## TiSiO4 [P2]
r²SCAN results
remark: doubtful: it includes the strain energy of another functional's geometry
E_f: -3.13 eV/atom

## BiSb3Te6, free-standing 2D crystal
DFT-LDA results
E_vac − E_VBM: 5.23 eV

## Zn3S2Te [I-4m2, #119], -1.5% biaxial strain in the (001) plane
HSEsol results
calculated electronic band gap: 1.82 eV

## SbTaCl8 [P2, #3]
PBE+D3(BJ) results
remark: without LO-TO splitting
top zone-centre optical mode: 390 cm-1

## BiNbO4 (bismuth niobate) [Cmmm, #65]
GGA-PBE results
mass density: 7.006 g/cc
average nearest-neighbor distance ⟨dNN⟩: 2.052 Å
a-axis length: 7.238 Å
b: 7.362 Å
cell parameter along the c axis: 3.255 Å
avg. NN distance at the Nb site (6 neighbors): 2.028 Å
observed: BiNbO4 (phase not stated): density = 7.297 g/cm³ (from XRD lattice parameters)

## AuCu3-type ScIn3
SevenNet-0 (machine-learned potential) results
aggregate compressional wave velocity VP: 3.199 km s⁻¹
transverse sound velocity vt of the polycrystalline aggregate: 1.033 km s⁻¹
elastic Debye temperature θD: 122.4 K

## rhodochrosite (MnCO3) [R-3c]
SCAN results
largest on-site spin moment: 4.566 μB
observed: ordered moment = 5 μB (calcite, for Mn)

## spinel ZnCr2Se4, -2.4% uniaxial strain along [111]
GGA-PBE results
largest on-site spin moment: 2.837 μB
strain energy Es: 3.868 meV/atom
σ (uniaxial, tension positive): -2.256 GPa
observed: unstrained ZnCr2Se4 (Fd-3m): ordered moment = 3 μB (for Cr, 4.2 K)

## VNbCSi [R3m]
r²SCAN results
mean atomic volume: 12.9 Å³ per atom

## Na4Br3Cl [Pm-3m], -1% biaxial strain in the (001) plane
optB88-vdW results
mean atomic volume: 25.3 Å³ per atom

## NaLiSb2F12 [R-3m, #166], +1.6% biaxial strain in the (10-10) plane, other dimensions held
GGA-PBE results
average nearest-neighbor distance ⟨dNN⟩: 1.956 Å
shortest center-to-vertex distance in the Na coordination polyhedron: 2.330 Å
distance from Na to its farthest first-shell neighbor: 2.343 Å

## SnGe [R3m, #160]
RPBE results
DOS near EF (about ±0.2 eV): 0.155 states/eV per atom

## wurtzite gallium(III) arsenide, -3% biaxial strain in the (0001) plane
Tersoff (force field) results
mean atomic volume: 21.7 Å³ per atom
observed: unstrained GaAs (F-43m): volume = 22.59 Å³/atom (diffraction)

## Cs2LiSbI6 [Fm-3m, #225], +0.75% biaxial strain in the (001) plane
GGA-PBEsol results
remark: doubtful
directionally averaged hole effective mass (harmonic mean): 0.840 m0

## Mg [R-3m]
GGA-PBEsol results
bulk modulus K: 38 GPa
observed: Mg (P63/mmc): bulk modulus = 35.6 GPa (isothermal)

## antiperovskite Ca3SnO [Pm-3m, #221], +1.5% biaxial strain in the (001) plane, other dimensions held
MACE-MPA-0+D3(BJ) (machine-learned potential) results
frequency of the lowest Γ-point optical mode (negative values denote imaginary frequencies): 111.9 cm-1